First-principles data

Q: What does r2SCAN give for Li2Se in C2/m?
A: The average volume per atom is 18.1 Å3/atom.
As measured, Li2Se (Fm-3m) has a volume of 18.05 Å³/atom (diffraction).